DFT results

monoclinic SnZnCu₂Se₂Te₂ (#5), +2.25% strain along [001], no Poisson relaxation; SG4; computed electronic band gap: 0.0 eV
Ta5Nb4 (Fmmm), -1.5% uniaxial strain along [010]; DFT-HSE06; computed electronic band gap: 0.0 eV
Nb9AsO25 (P4/n), +1.5% uniaxial strain along [110]; r2SCAN+rVV10; cell volume per atom: 14 Å^3/atom
PbS (R3m); WC; cell volume per atom: 31 Å^3/atom [measured: PbS (Fm-3m): volume 26.15 Å³/atom (diffraction)]
MgNi2 (Fd-3m); EAM (force field); longitudinal acoustic velocity (polycrystalline average): 5.975 km s⁻¹; polycrystalline shear wave velocity: 2.976 km s⁻¹; θ_D from the mean sound velocity: 405.4 K
cubic AlCuF₄ (#215), P = 6 GPa; DFT-PBEsol; computed electronic band gap: 0.5 eV
Y3InN2 (P63/mmc), at 8 GPa; TM; electronic density of states near the Fermi level (within about 0.4 eV): 0.375 states/eV per atom
monoclinic C₇H₄BrNS (#4); DD-r2SCANH; computed electronic band gap: 4.8 eV
B2 MgO, P = 8 GPa; LMBJ; harmonic average of the effective mass of holes over crystal directions: 1.201 m₀
tetragonal ZnAlAg₂Pd₄ (#123); DFT-HSE06 (remark: without LO-TO splitting); highest Γ-point phonon frequency: 288 cm-1
RbMnPO4 (P21); PBE+U; maximum local spin moment: 4.610 μB [measured: ordered moment 4.21 μB (for Mn, 2 K, neutron powder diffraction)]
monoclinic CrInO₂ (#12), ε_biax = -0.75% in the (010) plane; DFT-PBEsol; electronic density of states near the Fermi level (within about 0.4 eV): 0.240 states/eV per atom; maximum local spin moment: 2.653 μB; strain energy: 1.466 meV per atom; average in-plane stress (σ_xx + σ_yy)/2 (tensile > 0): -2.422 GPa
monoclinic Sr₄GeSeI₂ (#10); DFT-r2SCAN; heat of formation: -1.7 eV atom⁻¹
trigonal HgPbS₂ (#156), P = 2 GPa; DFT-PBEsol; computed electronic band gap: 0.7 eV
hexagonal Al₃Pd₂Y (#191); DFT-PBEsol; cell volume per atom: 17 Å^3/atom
monoclinic SbB₃N₄ (#8); ωB97X; computed electronic band gap: 4.8 eV